## BaTiF6 (R-3m)
HSE06 results
calculated smallest direct gap: 6.820 eV

## titanium(IV) selenide (#60), -1.6% (001) biaxial strain
PET-OMAD-S (machine-learned potential) results
volume: 20.4 Å³ per atom
measured: unstrained TiSe2 (P-3m1): volume = 21.60 Å³/atom (diffraction)

## Se2Ti3 (#139)
rVV10 results
volume: 19.2 Å³ per atom

## BaNb2O8Ti (#12)
PBEsol results
shear modulus (Hill average): 25.58 GPa
Young's modulus (Hill average): 64.17 GPa
Poisson's ratio (Hill average): 0.254
longitudinal speed of sound in a polycrystal: 4.302 km/s
transverse speed of sound in a polycrystal: 2.470 km/s

## C3N6Y2 (#12), -4.5% biaxial (001) strain at constant perpendicular cell length
LDA results
calculated smallest direct gap: 2.367 eV

## F6GeHg (#148)
SCAN+rVV10 results
hole mass (harmonic mean over directions): 3.160 m_e

## NZnZr2 (#166)
LDA results
calculated band gap: 0.00 eV

## AuCu4In (F-43m)
r2SCAN results
formation energy: -0.03 eV per atom

## ordered Zn0.5Cd0.5Se0.75Te0.25 (#6)
PET-OMat-S (machine-learned potential) results
bulk modulus: 44 GPa

## Ba2BiO6Os (#148), -0.75% [1-100] uniaxial strain
HSE06 results
remark: not the ground state; doubtful: the cells may differ in a second way, such as a distortion that only some of them made, so their differences needn't come from the stated change
energy relative to the unstrained cell: 0.084 meV/atom
uniaxial stress, positive in tension: 0.489 GPa

## ordered In0.5Al0.5Sb0.75As0.25 (#160)
MACE-MPA-0 (machine-learned potential) results
remark: without LO-TO splitting
highest zone-center phonon frequency: 323 cm⁻¹

## A15 Nb3Sn (Pm-3n), +1.6% uniaxial strain along [001]
MACE-MPA-0 (machine-learned potential) results
volume: 19.2 Å³ per atom
measured: unstrained Nb3Sn (Pm-3n): volume = 18.64 Å³/atom (diffraction)

## MoTi3 (#71)
r2SCAN results
density of states within about 0.2 eV of the Fermi level: 1.195 states/eV per atom
mean Fermi velocity: 2.804 10⁵ m/s

## HfNi2P2 (#164)
r2SCAN results
lowest optical phonon at the zone centre (negative if imaginary): 138.3 cm⁻¹

## FrCs2I3Br6 (C2/m)
PBEsol results
volume: 38.8 Å³ per atom

## AgAs2Bi2Hg (#6)
AM05 results
volume: 24.4 Å³ per atom

## scheelite-type BaWO4 (I41/a), started as C2/c
PBEsol results
volume: 16.4 Å³ per atom

## LaO6PbSb (#149)
r2SCAN results
lowest optical phonon at the zone centre (negative if imaginary): 91.70 cm⁻¹
mean lattice thermal conductivity at 300 K: 5.902 W/(m K)
lattice thermal conductivity across the c axis at 300 K: 6.351 W/(m K)
lattice thermal conductivity along the c axis at 300 K: 5.004 W/(m K)
mean lattice thermal conductivity at 300 K with a single isotope of each element: 5.911 W/(m K)

## Ag3AuBa4Sb4 (#5)
MS-PBEl results
remark: doubtful: it includes the strain energy of another functional's geometry
energy of mixing from BaAgSb and BaAuSb in the I41md structure: 1.329 meV/atom

## H4Rb4S3Te (#8)
r2SCAN+D3(BJ) results
volume: 25.4 Å³ per atom

## HfMg2OS3 (#8)
HSE12s results
calculated band gap: 3.44 eV

## Hf2Ti4CN3 (C2)
PET-OMat-S (machine-learned potential) results
bulk modulus: 191 GPa

## In2NP (#156), +0.75% (0001) biaxial strain
SevenNet-0+D3(BJ) (machine-learned potential) results
energy relative to the unstrained cell: 0.838 meV/atom
mean in-plane stress, positive in tension: 0.884 GPa

## Cu2Se3SnTeZn (#8), +2.4% (001) biaxial strain
TM results
density of states within about 0.2 eV of the Fermi level: 0.063 states/eV per atom